Computed values

RbCoFe2Cl8 (P-1, triclinic) / r²SCAN+U+rVV10 / volume: 26.2 Å³/atom
Ta6CoRh5 (Immm, orthorhombic) / r2SCAN / volume: 15.4 Å³/atom
V2O5 (Cmcm) / r²SCAN+rVV10 / volume: 14.0 Å³/atom; vs experiment: V2O5 (Pmmn): volume = 12.80 Å³/atom (292 K, diffraction)
CaLaMgAg (F-43m, cubic) / r2SCAN / volume: 28.6 Å³/atom
scheelite-type LiErF4 / r2SCAN / volume: 11.5 Å³/atom
ScRhPdBi (F-43m) / r2SCAN / volume: 18.1 Å³/atom
NaH3F4 (R-3c, rhombohedral) / r2SCAN / volume: 9.9 Å³/atom
Sr3Pd2Si4 (C2/m, monoclinic) / r2SCAN / volume: 23.4 Å³/atom
Sc2HfIr3 (P4/mmm, tetragonal) / r2SCAN / volume: 16.9 Å³/atom
FePt12In3 (P4/mmm, tetragonal) / r2SCAN / volume: 15.8 Å³/atom
Y8PtS3 (P63mc, hexagonal) / r²SCAN+rVV10 / volume: 27.0 Å³/atom
SrAu2Bi4 (Cmmm, orthorhombic) / r²SCAN+rVV10 / volume: 28.9 Å³/atom